Calculated properties

Calculations on ZnBa3Ge3 (C2/m) with r2SCAN yield an average volume per atom of 29.8 Å3/atom. Calculations on FeNb6As2 (P-62m) with r2SCAN yield an average volume per atom of 16.6 Å3/atom. Calculations on Rh3MgCa2 (P63/mmc) with r2SCAN yield an average volume per atom of 18.5 Å3/atom. With r2SCAN, we obtain for AmLi3P2 (P-3m1) an average volume per atom of 16.7 Å3/atom. Calculations on Al2Cu2Co2TiHf (P-4m2) with r2SCAN yield an average volume per atom of 13.6 Å3/atom. Calculations on V3Cr2 (I4/mmm) with r2SCAN yield an average volume per atom of 12.6 Å3/atom. With r2SCAN, we obtain for RuPtO4 (I41md) an average volume per atom of 10.7 Å3/atom. Calculations on MnCeSr2O6 (P21/c) with r2SCAN+U yield an average volume per atom of 13.4 Å3/atom. With r2SCAN+rVV10, we obtain for Au2Cs2P2S6 (C2/m) an average volume per atom of 27.1 Å3/atom. Calculations on cubic perovskite HgCsF3 with r2SCAN yield an average volume per atom of 19.3 Å3/atom. Measurements on HgCsF3 (Pm-3m) find a volume of 19.09 Å³/atom (diffraction). With r2SCAN, we obtain for Cu12Ni5La2 (R-3m) an average volume per atom of 13.6 Å3/atom. With r2SCAN, we obtain for Am6CrSi2S14 (P3) an average volume per atom of 21.9 Å3/atom. Calculations on Bi2AuBa2Li (P-6m2) with r2SCAN+rVV10 yield an average volume per atom of 32.5 Å3/atom. Calculations on NpHI2 (Cm) with r2SCAN+rVV10 yield an average volume per atom of 28.1 Å3/atom. With r2SCAN, we obtain for GdCo12B6 (R-3m) an average volume per atom of 9.8 Å3/atom. Calculations on TiAg2Cs2Te4 (C222) with r2SCAN+rVV10 yield an average volume per atom of 35.2 Å3/atom. With r2SCAN+rVV10, we obtain for UDy2K2Se6 (C2/m) an average volume per atom of 31.0 Å3/atom. Calculations on CrLiRbCl6 (C2) with r2SCAN+U+rVV10 yield an average volume per atom of 27.1 Å3/atom. With r2SCAN, we obtain for MnCuCe2S5 (Cmc21) an average volume per atom of 20.0 Å3/atom. Calculations on VPb4Sb3O13 (Cm) with r2SCAN+U yield an average volume per atom of 13.8 Å3/atom. With r2SCAN+U, we obtain for CoZnRb2Cs4O5 (Cm) an average volume per atom of 24.1 Å3/atom. With r2SCAN, we obtain for Au3Ag2Pt2 (C2/m) an average volume per atom of 16.7 Å3/atom. Calculations on PbCr3B4O12 (R32) with r2SCAN+U yield an average volume per atom of 9.8 Å3/atom. With r2SCAN, we obtain for IrMnZr2 (P4/mmm) an average volume per atom of 17.9 Å3/atom.